Calculated properties

ordered Sn$_{0.25}$Si$_{0.25}$Ge$_{0.5}$ (space group P3m1), Bi$_{Ge}$ (site 2 of 8), 1 out of 24
functional: r²SCAN
lattice constant a: 4.130 Å
cell length c: 27.44 Å
average bond length at the dopant site (4 nearest neighbors): 2.862 Å
change in cell volume per atom: 1.723 %

Ta$_4$AlC$_3$ (space group P6$_3$/mmc), Ru$_{Ta}$ (6-fold site), 3.12% Ru-doped
functional: r²SCAN
lattice constant a: 3.116 Å
cell length c: 24.21 Å
average bond length at the dopant site (6 nearest neighbors): 2.240 Å
change in cell volume per atom: -0.313 %

ScNi$_2$Ag (space group P4/mmm)
functional: r²SCAN
lattice constant a: 3.972 Å
cell length c: 3.577 Å

stannite Cu$_2$HgSnSe$_4$ (space group I$\bar{4}$2m), Zr$_{Cu}$, 1 out of 8
functional: r²SCAN
lattice constant a: 5.909 Å
cell length c: 11.82 Å
average bond length at the dopant site (4 nearest neighbors): 2.564 Å
change in cell volume per atom: 4.531 %

Al3PAsSb (space group C222), N substituting for As, 12.5% N
functional: HSE
lattice constant a: 5.708 Å
b-axis lattice constant: 17.12 Å
cell length c: 5.711 Å
average bond length at the dopant site (4 nearest neighbors): 2.012 Å
change in cell volume per atom: -3.228 %

ZrSe$_2$ (space group P4/nmm), As$_{Se}$ (8-fold site), 1 out of 16
functional: r²SCAN
lattice constant a: 4.229 Å
cell length c: 7.213 Å
average bond length at the dopant site (8 nearest neighbors): 2.850 Å
change in cell volume per atom: -1.470 %

Ga$_6$P$_5$Sb (space group P3m1), Si$_{Ga}$ (site 3 of 6), 1 out of 18
functional: r²SCAN
lattice constant a: 3.929 Å
cell length c: 19.29 Å
average bond length at the dopant site (4 nearest neighbors): 2.300 Å
change in cell volume per atom: -0.332 %

TaNbMoMn (space group F$\bar{4}$3m)
functional: r²SCAN
lattice constant a: 6.279 Å
mass density: 11.40 g/cc
mean nearest-neighbor separation: 2.719 Å
shortest interatomic contact: 2.719 Å

Mg$_3$IrAu$_2$ (space group P4/mmm), In$_{Mg}$ (next to 4 Au, 4 Ir and 6 Mg), 1 out of 12
functional: r²SCAN
lattice constant a: 3.185 Å
cell length c: 9.858 Å
average bond length at the dopant site (14 nearest neighbors): 2.974 Å
change in cell volume per atom: 0.958 %

PdCu6 (space group R-3m), Ag substituting for Cu (site 3 of 3), 1 in 24
functional: r²SCAN
lattice constant a: 4.100 Å
cell length c: 17.65 Å
average bond length at the dopant site (14 nearest neighbors): 2.725 Å
change in cell volume per atom: 1.665 %

AgTlI$_2$ (space group I4/mcm)
functional: HSE
lattice constant a: 8.487 Å
cell length c: 7.817 Å
mass density: 6.678 g/cc
mean nearest-neighbor separation: 3.090 Å
shortest interatomic contact: 2.892 Å
expt.: a = 8.34, c = 7.66 Å (diffraction)

W8Sn4TeS15Se8 (space group P1)
functional: r2SCAN+rVV10
lattice constant a: 9.165 Å
b-axis lattice constant: 9.416 Å
cell length c: 9.418 Å

Ta$_4$N$_5$ (space group I4/m), Fe$_{Ta}$, 1 out of 16
functional: r²SCAN
lattice constant a: 6.861 Å
cell length c: 4.255 Å
average bond length at the dopant site (6 nearest neighbors): 2.199 Å
change in cell volume per atom: -0.344 %

POF (space group P21)
functional: HSE06+D3
lattice constant a: 4.741 Å
b-axis lattice constant: 4.405 Å
cell length c: 4.996 Å

PdAg$_5$ (space group Cmmm), Co$_{Pd}$, 1 out of 6
functional: r²SCAN
lattice constant a: 4.100 Å
b-axis lattice constant: 11.98 Å
cell length c: 4.096 Å
average bond length at the dopant site (12 nearest neighbors): 2.847 Å
change in cell volume per atom: -0.271 %

Ca2PdZn4Si3 (space group P-4m2), In substituting for Zn (site 1 of 3), 1 in 12
functional: r²SCAN
lattice constant a: 4.117 Å
cell length c: 10.71 Å
average bond length at the dopant site (4 nearest neighbors): 2.640 Å
change in cell volume per atom: 2.376 %

MgW$_4$Ir$_5$ (space group P4/mmm), Cr$_{W}$ (site 1 of 2), 1 out of 16
functional: r²SCAN
lattice constant a: 2.789 Å
cell length c: 19.08 Å
average bond length at the dopant site (12 nearest neighbors): 2.722 Å
change in cell volume per atom: -0.447 %

B2 IrAl, Pb$_{Al}$, 6.25% Pb-doped
functional: r²SCAN
lattice constant a: 3.021 Å
average bond length at the dopant site (8 nearest neighbors): 2.696 Å
change in cell volume per atom: 2.873 %

Pt$_2$Cu$_3$ (space group P4$_2$/m)
functional: r²SCAN
lattice constant a: 5.840 Å
cell length c: 3.840 Å

HfV$_2$MoO$_{10}$ (space group Pmn2$_1$), Nb$_{V}$ (site 2 of 2), 1 out of 4
functional: r²SCAN
lattice constant a: 5.633 Å
b-axis lattice constant: 12.05 Å
cell length c: 7.072 Å
average bond length at the dopant site (4 nearest neighbors): 1.827 Å
change in cell volume per atom: 2.156 %

Cs$_2$RbGaF$_6$ (space group Fm$\bar{3}$m)
functional: r²SCAN
lattice constant a: 9.154 Å
expt.: a = 9.129 Å (cubic Fm-3m)

SrLaCu$_2$Sb$_2$ (space group P$\bar{3}$m1)
functional: r²SCAN
lattice constant a: 4.447 Å
cell length c: 8.928 Å

Ag$_3$NO$_3$Se (space group R3c), Be$_{N}$, 1 out of 4
functional: r²SCAN
lattice constant a: 8.355 Å
cell length c: 12.23 Å
average distance from the dopant atom to the nearest neighboring atom: 2.141 Å
change in cell volume per atom: 3.172 %

FrTl3I4 (space group Cmmm), Pb substituting for Tl (site 1 of 2), 1 in 12
functional: r²SCAN
lattice constant a: 10.39 Å
b-axis lattice constant: 14.56 Å
cell length c: 5.068 Å
average bond length at the dopant site (6 nearest neighbors): 3.304 Å
change in cell volume per atom: -0.776 %

W$_4$C$_3$Si (space group P6$_3$/mmc)
functional: r²SCAN
lattice constant a: 3.084 Å
cell length c: 22.50 Å

KNbO3 (space group Pm-3m)
functional: HSE
lattice constant a: 3.980 Å
mass density: 4.741 g/cc
mean nearest-neighbor separation: 2.155 Å
average bond length from K to its 12 closest atoms: 2.814 Å
expt.: a = 4.02 Å (E2_1 (perovskite type)), density = 4.634 g/cm³ (cubic perovskite, calculated from crystal structure)

Tl$_4$Br$_3$At (space group Cmmm), Cd$_{Tl}$ (next to 2 At and 4 Br), 1 out of 16
functional: r²SCAN
lattice constant a: 9.532 Å
b-axis lattice constant: 13.60 Å
cell length c: 4.807 Å
average bond length at the dopant site (6 nearest neighbors): 3.252 Å
change in cell volume per atom: -1.403 %

Mo$_3$S$_2$SeTe$_3$ (space group Cm)
functional: r2SCAN+rVV10
lattice constant a: 13.64 Å
b-axis lattice constant: 3.381 Å
cell length c: 10.88 Å
mass density: 6.744 g/cc
mean nearest-neighbor separation: 2.520 Å
lattice angle β of the conventional cell: 127.0 °

Zr$_3$RuAl$_3$Ge$_2$ (space group P31m), Si$_{Ge}$, 1 out of 6
functional: r²SCAN
lattice constant a: 6.653 Å
cell length c: 4.052 Å
average bond length at the dopant site (9 nearest neighbors): 2.729 Å
change in cell volume per atom: -0.420 %

Pd3In (space group Pm-3m)
functional: r²SCAN
lattice constant a: 3.999 Å
mass density: 11.27 g/cc
mean nearest-neighbor separation: 2.828 Å
shortest interatomic contact: 2.828 Å

MgPb$_2$S$_2$Se (space group I4/mmm)
functional: r²SCAN
lattice constant a: 4.137 Å
cell length c: 17.47 Å

Hf2Ta3Nb2C7 (space group R-3m), Zr substituting for Ta (site 1 of 2), 11.1% Zr
functional: r²SCAN
lattice constant a: 3.200 Å
cell length c: 54.87 Å
average bond length at the dopant site (6 nearest neighbors): 2.291 Å
change in cell volume per atom: 0.707 %